magnesium aluminate (I-4, tetragonal) was studied in r²SCAN, where its bulk modulus equals 111 GPa. When MgAl2O4 (spinel, Fd-3m) is measured, the bulk modulus is 192 GPa (single crystal, 300 K, high-pressure single-crystal X-ray diffraction).
Within r²SCAN, Bi2HgSrCs2 (Pmc21, orthorhombic) is found to have a bulk modulus of 12 GPa.
NiCo2 (Pnma, orthorhombic) was studied in r²SCAN, where its bulk modulus equals 226 GPa.
Within r²SCAN, Ti2CrMn (Fm-3m) is found to have a bulk modulus of 131 GPa.
Within r2SCAN+rVV10, C5H4O3N2S2 (P-1) is found to have a bulk modulus of 23 GPa.
Within r²SCAN, SrBeSi5 (Cmc21) is found to have a bulk modulus of 80 GPa.
Within r2SCAN+rVV10, Hg3Tl2Te4 (P21, monoclinic) is found to have a bulk modulus of 25 GPa.
Ta2MgLa2Ca3O12 (P1, triclinic) was studied in r²SCAN, where its bulk modulus equals 145 GPa.
Co8Ni5 (R-3m) was studied in r²SCAN, where its bulk modulus equals 212 GPa.
CdMn (Pm-3m, cubic) was studied in r²SCAN, where its bulk modulus equals 78 GPa.
Within r²SCAN, TaOs8C (Cmcm) is found to have a bulk modulus of 395 GPa.
Within r²SCAN, GaGe2As (Pmn21, orthorhombic) is found to have a bulk modulus of 70 GPa.
Within r²SCAN, InMgLuLa (F-43m, cubic) is found to have a bulk modulus of 51 GPa.
Within r²SCAN, Bi4O7 (P-1, triclinic) is found to have a bulk modulus of 80 GPa. In the lab, Bi4O7 (P-1) shows a bulk modulus of 101 GPa (synchrotron powder XRD in a diamond anvil cell).
Within r2SCAN+U, Rh2GaFeCu2O7 (R3m, rhombohedral) is found to have a bulk modulus of 190 GPa.
In12P10S3 (Cmc21, orthorhombic) was studied in r2SCAN+rVV10, where its bulk modulus equals 54 GPa.
Within r²SCAN, WMn3Al4Si4 (P4/mmm) is found to have a bulk modulus of 167 GPa.
Within r²SCAN, CeMgScN3 (Imm2) is found to have a bulk modulus of 148 GPa.
Within r²SCAN, Ru18Fe2Ti9B8 (P4/mbm, tetragonal) is found to have a bulk modulus of 260 GPa.
Within r²SCAN, MgFe3Ni4Sb4 (P-43m) is found to have a bulk modulus of 116 GPa.
Within r2SCAN+U, MoCu2O5 (P21/c, monoclinic) is found to have a bulk modulus of 52 GPa.
Al5CrTa12C6 (P-62m, hexagonal) was studied in PBEsol, where its bulk modulus equals 206 GPa.
Ni9Se2S4 (P321, trigonal) was studied in r²SCAN, where its bulk modulus equals 130 GPa.
Within r²SCAN, Rb2LuIrO6 (Fm-3m) is found to have a bulk modulus of 134 GPa.
Within r²SCAN, thulium monotelluride (Fm-3m, cubic) is found to have a bulk modulus of 72 GPa. When it is measured, the bulk modulus is 38 GPa (single crystal, 300 K, from (c11+2c12)/3).
Zn5Fe2O8 (R3m) was studied in r2SCAN+U, where its bulk modulus equals 165 GPa.
bismuth diselenide (C2/m, monoclinic) was studied in r2SCAN+D4, where its bulk modulus equals 22 GPa.
IrCd3O6 (P21/c, monoclinic) was studied in r²SCAN, where its bulk modulus equals 148 GPa.
L12 Co3V was studied in r²SCAN, where its bulk modulus equals 223 GPa.
Within r2SCAN+U, Cu3O4 (P-1, triclinic) is found to have a bulk modulus of 120 GPa.
Within PBEsol, Mn3TaTi2Ge3 (Amm2, orthorhombic) is found to have a bulk modulus of 194 GPa.
Within r²SCAN, MnSrN2 (P21, monoclinic) is found to have a bulk modulus of 114 GPa.